We ran r²SCANh on Sc18Mo2TeO36 in P-3, no. 147 and found that its bandgap calculated with spin–orbit coupling (SOC) is 3.68 eV, its density ρ is 4.41 g/cm^3 and its energy relative to competing phases is 8 meV atom⁻¹.
We ran r²SCAN+U on a (112) slab of Cu3SiO4 in I-42m, no. 121 (remark: may be polar) and found that its γ_surf is 0.77 J/m^2.
We ran an estimate of Ce³⁺'s light (PBEsol ΔSCF and a learned potential's force constants, scaled to measurement) on BaSiN2 in Cmce, no. 64 and found that its predicted energy of the 5d–4f luminescence of Ce³⁺ is 2.96 eV.
We ran r²SCAN+U on Sr3PbV12O32 in C2/m, no. 12 (remark: the magnetic order is undecided) and found that its net magnetization is 0.08 Bohr magnetons per atom.
When Cu3Mn3Te8 in R-3m, no. 166 is calculated with r²SCAN+rVV10, the lowest E_f (antisite pair) is 0.11 eV.
We ran DFT (r2SCAN) on Pt4Si in P4/nmm, no. 129 and found that its G is 72 GPa and its Young's modulus E is 197 GPa.
We ran DFT (r2SCAN) on Ce5CO4 in I4/m, no. 87 and found that its density ρ is 7.93 g/cm^3, its energy relative to competing phases is 1 meV atom⁻¹, its crystal binding energy relative to isolated atoms is 6.47 eV per atom and its Fermi-level density of states is 0.83 per eV per atom.
We ran DFT (r2SCAN) on a (10-14) slab of BaPb(BO3)2 in R-3, no. 148 and found that its γ_surf is 0.61 J/m^2.
When a (311) slab of Mn2Fe3 in C2/c, no. 15 is calculated with DFT (r2SCAN), the γ_surf is 1.81 J/m^2.
We ran hybrid DFT (HSE06) on La4Ti3O8S4 in C2, no. 5 and found that its calculated band-gap energy is 2.30 eV.
When MgPd8H6 in P-1 is calculated with DFT (r2SCAN), the net magnetization is 0.00 Bohr magnetons per atom.
When NaNdW2O8 in I-4 is calculated with hybrid DFT (HSE06) (remark: 4f levels left out), the calculated minimum direct energy gap is 5.71 eV.
When Na2Cu5Si4O14 in P-1 is calculated with DFT (r2SCAN), the density ρ is 3.88 g/cm^3, the energy relative to competing phases is 29 meV atom⁻¹ and the crystal binding energy relative to isolated atoms is 5.19 eV per atom.
We ran DFT (r2SCAN) on the (011) surface of FeGaO4 in P21/c and found that its γ_surf is 1.00 J/m^2.
When an interstitial Cl atom in Hf2V2C3 in C2/m, no. 12 is calculated with DFT (r2SCAN), the binding energy E_b of one inserted Cl atom is -1.99 eV, the volume change on inserting one Cl atom is 14.4 Å³ and the change in total magnetic moment of the cell on adding one Cl atom is 0.00 μB.
We ran hybrid DFT (HSE06) on Ca4As2S in I-42d and found that its calculated minimum direct energy gap is 2.39 eV and its bandgap calculated with spin–orbit coupling (SOC) is 2.31 eV.
We ran DFT (r2SCAN) on K4Zr5O12 in P-3m1, no. 164 and found that its G is 60 GPa and its Young's modulus E is 157 GPa.
When NaCu2NbS4 in Ama2 is calculated with DFT (r2SCAN), the calculated band-gap energy is 1.92 eV.
We ran RPBE on a (0001) slab of platinum sesquisulfide (Pt2S3) in R-3m, no. 166 and found that its energy of oxygen adsorption with the revised Perdew–Burke–Ernzerhof (RPBE) functional is 1.66 eV, its energy of adsorption of CO (GGA-RPBE) is -0.01 eV and its RPBE-calculated ΔE_ads(O) − ΔE_ads(CO) is 1.67 eV.
We ran DFT (r2SCAN) on MnRh6Zn5 in Cmmm, no. 65 and found that its formation energy from the elements is -0.44 eV per atom.
When BiIn2GaS6 in P21/m is calculated with HSE06 with spin-orbit coupling, the Rashba contribution to the spin texture at the conduction band edge (HSE06) is 0.00 %, the valley splitting energy at the top of the valence band with the HSE06 hybrid functional is 0.000 meV and the difference between the minimum direct gap and the fundamental gap (HSE06+SOC) is 0.07 eV.
We ran r²SCAN+rVV10 on calcium monofluoride (CaF) in P4/nmm, no. 129 and found that its ionisation energy of a free-standing layer is 3.90 eV, its vacuum level offset ΔE_vac between the two sides of an isolated layer is 0.00 eV, its calculated ΔE_g (free-standing 1L − bulk) is 0.00 eV, its net magnetic moment per unit area of a freestanding monolayer is 0 μB per nm² and its E_exf is 101.5 meV Å⁻².
When ferrous dititanate (FeTi2O5) in C2/c, no. 15 is calculated with r²SCAN+U, the formation energy from the elements is -2.84 eV per atom.
When Nb6Ni7 in R-3m, no. 166 is calculated with DFT (r2SCAN), the density ρ is 9.02 g/cm^3, the energy relative to competing phases is 17 meV atom⁻¹, the crystal binding energy relative to isolated atoms is 5.69 eV per atom and the Fermi-level density of states is 0.80 per eV per atom.